Simulation summary

Q: What does PET-OMAD-S (machine-learned potential) give for GaAlPSb (Pmm2)?
A: The ΔE_f is -0.24 eV atom⁻¹.

Q: What does PBEsol give for Bi-IV (Cmce)?
A: The average volume per atom is 30.9 Å3/atom.
Measurements on Bi (R-3m) find a volume of 35.38 Å³/atom (diffraction).

Q: What does DD-r2SCANH give for InAlP2 (P3m1) (under an applied pressure of 1 GPa)?
A: The calculated energy band gap is 2.30 eV.
Experiment gives Al0.5In0.5P (alloy, F-43m) a smallest direct gap of 2.61 eV (film, 6e+17 carriers per cm³, p-type cladding layer in laser structure, photoreflectance).

Task: estimate the HSE06 result for TiAu2 (I4/mmm).
Answer: average DOS within approximately ±0.4 eV of the Fermi level 0.319 states/eV per atom, spin polarisation near the Fermi level 30.30 % and maximum spin magnetic moment on a single atom 0.724 μB

Q: What does PET-MAD-S 1.6+D3(BJ) (machine-learned potential) give for NaCuS (F-43m)?
A: The ΔE_f is -0.63 eV atom⁻¹.

Task: estimate the PBEsol result for CsRbAg2Se2 (P4mm) (in the CsRbNa2Se2 lattice).
Answer: calculated minimum direct band gap 0.585 eV

Q: What does PBEsol give for BiTeO (I4/mmm)?
A: The average volume per atom is 23.3 Å3/atom.

Q: What does PBEsol+SOC give for AlB2-type MnB2 (+2.25% [0001]/[11-20] shear strain)?
A: The average DOS within approximately ±0.4 eV of the Fermi level is 0.269 states/eV per atom, the maximum spin magnetic moment on a single atom is 2.377 μB and the largest orbital moment magnitude on any atom is 0.003 μB.
As measured, unstrained MnB2 (P6/mmm) has an ordered moment of 2.6 μB (for Mn, by neutron diffraction).

Task: estimate the r2SCAN result for MgCN2 (R-3m) (+2.25% [11-20]/[1-100] shear strain).
Answer: strain-induced change in total energy 0.943 meV atom⁻¹ and shear stress component 1.236 GPa

Q: What does LDA give for Hf2ZrSSe5 (P3m1) (remark: doubtful: it includes the strain energy of another functional's geometry)?
A: The ΔE_f is -1.39 eV atom⁻¹.

Task: estimate the r2SCAN result for In4PAs2Sb (P-4m2).
Answer: lattice parameter a 4.367 Å, unit-cell parameter c 12.32 Å, ρ 5.385 g cm⁻³ and mean nearest-neighbour (NN) spacing 2.650 Å

Task: estimate the PBE0 result for TeSbBr (P3m1).
Answer: calculated energy band gap 1.98 eV